{"compound": "As3Be2Ge2P", "space_group": "C2", "system": "start: r²SCAN", "method": "GW (G0W0@r²SCAN)", "calculated band gap [eV]": 1.53}
{"compound": "OSn2Zr6", "space_group": "P4/mnc", "system": "(1 0 0) surface", "method": "r2SCAN", "work function φ [eV]": 3.33}
{"compound": "La2SnSb", "space_group": "Cmcm", "method": "PBEsol", "crystal density [g cm⁻³]": 6.63, "decomposition energy (negative if stable) [meV per atom]": 13, "DOS at EF [per eV per atom]": 0.48}
{"compound": "CaPd3Si2", "space_group": "Imma", "method": "r2SCAN", "total magnetic moment per atom [μB/atom]": 0.00}
{"compound": "PdTb4Zn3", "space_group": "P4/mmm", "method": "r2SCAN", "remark": "4f moments left out", "total magnetic moment per atom [μB/atom]": 0.00}
{"compound": "CdHg2SSe2", "space_group": "Cmc2_1", "method": "r2SCAN", "bulk modulus K [GPa]": 53}
{"compound": "MgMo2O4", "space_group": "I-4m2", "method": "r2SCAN", "highest magnetic moment on any atom [μ_B]": 0.86, "magnetic polarization J [T]": 0.00}
{"compound": "CaMoO3", "space_group": "Pnma", "method": "HSE06, on the structure from r²SCAN+U", "high-frequency dielectric constant": 7.13}
{"compound": "As2CaZn2", "space_group": "P-3m1", "method": "HSE06", "calculated band gap [eV]": 1.30}
{"compound": "spinel Lu2MnS4", "method": "r2SCAN", "V/N [Å³ per atom]": 23.2, "lab value": "volume 23.26 Å³/atom (diffraction)"}
{"compound": "Cd4Mg11SnTe16", "space_group": "I-42m", "system": "temperature: 300", "method": "PET-OMAD, anharmonic (SCPH), on a structure that the potential relaxed and DFT didn't", "σ^A (300 K, SCPH, MLIP, no zero-point motion)": 0.28}
{"compound": "In2O6SnZn", "space_group": "R3", "system": "(0001) surface", "method": "r2SCAN", "remark": "may be polar", "specific surface energy [J/m2]": 1.17}